DFT results

1. orthorhombic HfNbTa in Imma, No. 74, on the lattice of HfTaW: DFT (PBEsol) (remark: doubtful) electron-phonon coupling constant λ 1.285, electrons' mean free path at 300 K 1.160 nm; vs experiment: unstrained HfNbTa (alloy, Im-3m): electron–phonon coupling constant 0.868 (by McMillan's formula, McMillan formula)
2. orthorhombic Nb2SbTi in Ama2, No. 40: r2SCAN meta-GGA (remark: doubtful) electron-phonon coupling constant λ 1.095, electrons' mean free path at 300 K 1.162 nm
3. orthorhombic B2LaRhRu2 in Cmmm, No. 65, on the lattice of YRu2RhB2: DFT (PBEsol) electron-phonon coupling constant λ 0.425, electrons' mean free path at 300 K 5.935 nm
4. RhCu3 in Cmmm: r2SCAN meta-GGA electron-phonon coupling constant λ 0.291, electrons' mean free path at 300 K 10.09 nm
5. orthorhombic N2TaTi in Pmma, No. 51, on the lattice of TaMoN2: DFT (PBEsol) electron-phonon coupling constant λ 0.437, electrons' mean free path at 300 K 5.335 nm
6. rutile-type iridium dioxide, +1% uniaxial strain along [110]: r2SCAN meta-GGA electron-phonon coupling constant λ 0.168, electrons' mean free path at 300 K 15.03 nm
7. Mo in Im-3m, +1.6% biaxial strain in the (110) plane: DFT (PBEsol) electron-phonon coupling constant λ 0.441, electrons' mean free path at 300 K 12.08 nm; vs experiment: unstrained Mo (bcc, Im-3m): electron–phonon coupling constant 0.41
8. cubic NiSiTa in F-43m, No. 216: r2SCAN meta-GGA (remark: doubtful) electron-phonon coupling constant λ 1.207, electrons' mean free path at 300 K 1.468 nm
9. LiSc2In in Cmcm: DFT (PBEsol) (remark: doubtful) electron-phonon coupling constant λ 0.184, electrons' mean free path at 300 K 4.710 nm
10. SrPt4In in F-43m: r2SCAN meta-GGA electron-phonon coupling constant λ 0.363, electrons' mean free path at 300 K 7.006 nm
11. orthorhombic ordered Hf0.5Zr0.5B2 in Pmmm, No. 47, 1 + 1 superlattice: DFT (PBEsol) electron-phonon coupling constant λ 0.118, electrons' mean free path at 300 K 49.02 nm
12. orthorhombic Si2TaTi in Immm, No. 71: DFT (PBEsol) (remark: doubtful) electron-phonon coupling constant λ 0.712
13. orthorhombic Ag2Au in Immm, No. 71: r2SCAN meta-GGA electron-phonon coupling constant λ 0.166, electrons' mean free path at 300 K 37.94 nm
14. cubic CCu2Ni6 in Fm-3m, No. 225, on the lattice of Ni6Zn2C: DFT (PBEsol) electron-phonon coupling constant λ 0.049, electrons' mean free path at 300 K 27.20 nm
15. cubic ordered NiGa0.5Al0.5 in Fm-3m, No. 225: r2SCAN meta-GGA electron-phonon coupling constant λ 0.357, electrons' mean free path at 300 K 13.84 nm
16. monoclinic NiRu2 in C2/c, No. 15: r2SCAN meta-GGA electron-phonon coupling constant λ 0.422, electrons' mean free path at 300 K 4.015 nm
17. cubic MoSi in P2_13, No. 198: DFT (PBEsol) electron-phonon coupling constant λ 0.908, electrons' mean free path at 300 K 1.680 nm
18. VWCN in P3m1, +1.6% uniaxial strain along [11-20], other dimensions held: DFT (PBEsol) (remark: doubtful) electron-phonon coupling constant λ 0.121, electrons' mean free path at 300 K 15.04 nm
19. monoclinic AlSi2Zr2 in C2/c, No. 15: r2SCAN meta-GGA electron-phonon coupling constant λ 0.392, electrons' mean free path at 300 K 6.234 nm
20. Nb2Ti2CN3 in Pm: r2SCAN meta-GGA (remark: doubtful) electron-phonon coupling constant λ 1.111, electrons' mean free path at 300 K 1.500 nm
21. orthorhombic Ge2ScY in Amm2, No. 38: r2SCAN meta-GGA electron-phonon coupling constant λ 0.316, electrons' mean free path at 300 K 7.096 nm
22. monoclinic Si2Ta2VZr in Cm, No. 8: r2SCAN meta-GGA electron-phonon coupling constant λ 0.527, electrons' mean free path at 300 K 3.077 nm
23. monoclinic Mo5NbW2 in C2/m, No. 12: r2SCAN meta-GGA electron-phonon coupling constant λ 0.288, electrons' mean free path at 300 K 17.88 nm
24. trigonal barium silicide, -2.25% biaxial strain in the (11-20) plane: r2SCAN meta-GGA (remark: doubtful: two programs disagree under PBEsol) electron-phonon coupling constant λ 0.385